Computed values

At the DFT-HSE06 level, LuInSe2 in R3m (+1% biaxial strain in the (0001) plane) shows a volume of 28.3 Å³ per atom.

At the DFT-PBEsol level, BaCaTe$_{2}$ in #123 shows a volume of 37.1 Å³ per atom.

According to DFT-r2SCAN, BaScZn4 in Pmmm has a volume of 21.7 Å³ per atom.

At the r2SCAN+D3(BJ)-ATM level, Pd$_{3}$Ag in #65 shows a volume of 15.3 Å³ per atom.

At the HSE12s level, Cd2InBi in P4/mmm shows a volume of 26.4 Å³ per atom.

In experiments on SrHg (Pm-3m), the volume is 30.16 Å³/atom (diffraction). According to SCAN, SrHg in #221 has a volume of 30.5 Å³ per atom.

According to PET-OMat-S (machine-learned potential), Li$_{2}$AlIrO$_{4}$ in #10 has a volume of 9.2 Å³ per atom.

At the rMS-RPBEl level, LiLaPtSn in #216 shows a volume of 20.7 Å³ per atom.

At the DFT-PBEsol level, CoPdNi2 in R3m (-1.2% biaxial strain in the (0001) plane) shows a volume of 11.5 Å³ per atom.

Experimentally, unstrained SnO2 (P42/mnm) has a volume of 11.91 Å³/atom (diffraction). At the DFT-r2SCAN level, tetragonal rutile tin(IV) oxide (+1% (100) biaxial strain) shows a volume of 12.2 Å³ per atom.

At the HSE06+D3(BJ) level, carbon ditelluride in #205 (at 3 GPa) shows a volume of 26.9 Å³ per atom.

At the WC level, Cd$_{4}$Zn$_{3}$S$_{5}$Te$_{2}$ in #160 shows a volume of 24.4 Å³ per atom.

According to DFT-PBEsol, LaAgMg$_{4}$In in #123 has a volume of 24.2 Å³ per atom.

At the DFT-HSE06 level, LaRu$_{2}$As$_{2}$ in #139 shows a volume of 18.4 Å³ per atom.

According to MACE-MPA-0 (machine-learned potential), In$_{2}$GaAlAs$_{4}$ in #6 has a volume of 26.6 Å³ per atom.

At the DFT-HSE06 level, Zr$_{2}$VIn in #123 shows a volume of 20.2 Å³ per atom.